La3YN [Pm-3m]
functional: DFT-r2SCAN
D(E) averaged from about 0.2 eV below to about 0.2 eV above EF: 0.971 states/eV per atom
shear modulus (VRH average): 28.52 GPa
VRH-averaged elastic modulus E: 72.50 GPa
C11: 81.38 GPa
C12: 38.48 GPa
C44: 34.51 GPa

hexagonal MoP, at 2 GPa
functional: DFT-PBEsol
a-axis length: 3.197 Å
lattice parameter c: 3.169 Å
calculated density: 7.513 g/cc
average nearest-neighbour interatomic distance: 2.433 Å
minimum first-shell distance around Mo: 2.433 Å
distance from Mo to its farthest first-shell neighbor: 2.433 Å
experiment: MoP (WC type, hexagonal, P-6m2) at ambient pressure: a = 3.23, c = 3.207 Å; MoP (hexagonal, P-6m2) at ambient pressure: density 7.34 g/cm³ (298 K)

Ta3Ru2Ti [P4/mmm]
functional: MACE-MPA-0 (machine-learned potential)
E_form: -0.29 eV per atom

HgCd2S3 [P3m1]
functional: WC
average electron effective mass: 0.04 mₑ

SrPb3Se4 [Pm-3m]
functional: DFT-PBEsol
Debye temperature ΘD from the average sound velocity: 207.8 K

magnesite (MgCO3) [R-3c], -1% biaxial strain in the (0001) plane
functional: PBE+D4
volume: 9.5 Å3/atom
experiment: unstrained MgCO3 (R-3c): volume 9.31 Å³/atom (297 K, diffraction)

TiTaCo6 [P-6m2]
functional: DFT-r2SCAN
C33: 485.8 GPa
C44: 115.0 GPa
ν_VRH: 0.286
polycrystalline longitudinal sound velocity: 6.321 km s⁻¹
polycrystalline transverse sound velocity: 3.460 km s⁻¹
Debye temperature ΘD from the average sound velocity: 510.0 K

cubic BAs [F-43m], at 7.5 GPa
functional: GFN1-xTB (tight binding)
volume: 12.5 Å3/atom
experiment: BAs (F-43m) at ambient pressure: volume 13.63 Å³/atom (diffraction)

ferroelectric LiNbO3
functional: DFT-PBEsol
remark: doubtful
average electron effective mass: 1.30 mₑ

TiTaW2 [P4mm]
functional: DFT-PBEsol
C13: 165.1 GPa
C33: 291.1 GPa
C44: 71.28 GPa
intraband plasma frequency ωp (isotropic average): 6.758 eV
Drude ħω_p (ab-plane component): 7.138 eV
intraband plasma energy for polarisation parallel to the c axis: 5.927 eV

Li2ZrN2 [P-3m1], -0.8% biaxial strain in the (0001) plane
functional: DFT-PBEsol
bulk modulus K: 145 GPa

HfSiC2 [P3m1], +3% uniaxial strain along [1-100], other dimensions held
functional: DFT-PBEsol
average electron effective mass: 0.36 mₑ